Nb was studied in r2SCAN, where its volume equals 18 Å³ per atom. Measurements on it find a volume of 17.98 Å³/atom (diffraction).

ordered SrTi0.5Zr0.5O3 (space group Fm-3m) was studied in PBE, where its calculated band gap equals 2.5 eV.